- rutile WO2 (space group P42/mnm): DFT (PBEsol) volume per atom 11.0 Å³/atom [experimental value: WO2 (P21/c): volume 11.09 Å³/atom (diffraction)]
- WTeReSe9 (space group P3m1): PET-OMAD-S (machine-learned potential) volume per atom 25.6 Å³/atom
- FeVO3 (space group R3c), +3% biaxial strain in the (0001) plane: r2SCAN meta-GGA volume per atom 10.3 Å³/atom
- W₂SSe₃ (space group P3m1), -1.5% strain applied along the [1-100] axis: PBE+D3(BJ) volume per atom 19.0 Å³/atom
- Sr2ZrTiO6 (space group I4/m), at 8 GPa: rigid-ion Morse (force field) volume per atom 12.5 Å³/atom
- Ca3Sr (space group Pm-3m): r2SCAN meta-GGA volume per atom 46.5 Å³/atom
- anti-NiAs-type niobium nitride: DFT (PBE) volume per atom 10.8 Å³/atom [experimental value: volume 10.55 Å³/atom (diffraction)]
- VW₂ (space group Fmmm), biaxial ε∥ = -1.6%, (001) plane: RPBE volume per atom 15.3 Å³/atom
- AgCu₅Sn₂ (space group Pmm2): r2SCAN meta-GGA volume per atom 14.9 Å³/atom
- Cd₂HgZnS₄ (space group P3m1), biaxial ε∥ = -0.8%, (0001) plane: PET-OMAD-S (machine-learned potential) volume per atom 23.2 Å³/atom
- Pb₃Hf₂TiO₉ (space group Pm): TPSS volume per atom 13.7 Å³/atom
- NaInBr₄ (space group P3m1): DFT-LDA volume per atom 26.2 Å³/atom [experimental value: NaInBr4 (P212121): volume 32.80 Å³/atom (diffraction)]
- BaSrHfNbO₆ (space group Pmmm): DFT (PBE) volume per atom 14.1 Å³/atom
- TiTaNbN₃ (space group C2): PET-MAD-S 1.6 (machine-learned potential) volume per atom 10.3 Å³/atom
- GeBiSb₃Te₇ (space group P3m1): DFT-LDA volume per atom 30.7 Å³/atom
- MnFe₄Co₂Ni₃ (space group P4mm): PET-OMat-S (machine-learned potential) volume per atom 11.1 Å³/atom
- Sc₅In₂N₇ (space group C2/m), biaxial ε∥ = -1.6%, (010) plane: SevenNet-0 (machine-learned potential) volume per atom 11.6 Å³/atom
- PtSeTe (space group P3m1), at 2 GPa: PBE+D3(BJ) volume per atom 21.2 Å³/atom
- KAl2TaO6 (space group P4mm): RPBE volume per atom 12.1 Å³/atom
- CuPt-ordered InGaSb₂ (space group R3m), biaxial ε∥ = +1.5%, (0001) plane: PET-OMat-S (machine-learned potential) volume per atom 34.1 Å³/atom
- Ba₂ZnTeO₆ (space group Fm-3m): DFT-LDA volume per atom 12.9 Å³/atom
- Mn3Fe5 (space group Cmm2), at 6 GPa: PET-OMat-S (machine-learned potential) volume per atom 10.9 Å³/atom
- cesium hexachlorobismuthate(III) (Cs₃BiCl₆) (space group Fm-3m): PBE+D3(BJ) volume per atom 41.8 Å³/atom [experimental value: Cs3BiCl6 (C2/c): volume 36.04 Å³/atom (diffraction)]
- NiCo₂B (space group Pnma): DFT (PBEsol) volume per atom 9.0 Å³/atom
- AlB₃As₄ (space group Amm2): DFT-LDA volume per atom 18.9 Å³/atom
- Ag₃Cu₂In (space group P-6m2), biaxial ε∥ = +3%, (0001) plane: DFT (PBE) volume per atom 17.6 Å³/atom
- NdLaCo₁₀ (space group Pmmm), biaxial ε∥ = -1%, (100) plane: MACE-MPA-0 (machine-learned potential) volume per atom 14.3 Å³/atom
- Ba3Ti2ZrO9 (space group Cmmm), -1.6% biaxial strain in the (001) plane: PET-OMat-S+D3(BJ) (machine-learned potential) volume per atom 13.3 Å³/atom
- K2CuSbBr6 (space group Fm-3m): DFT (PBEsol) volume per atom 30.6 Å³/atom
- HfCo₆Ge₃Si₃ (space group P-6m2): r2SCAN meta-GGA volume per atom 12.2 Å³/atom
- InGaAl2Se6 (space group Cm), +2.4% biaxial strain in the (001) plane: r2SCAN meta-GGA volume per atom 29.5 Å³/atom
- ErHoCoAl5 (space group R3m): DFT (PBE) volume per atom 18.6 Å³/atom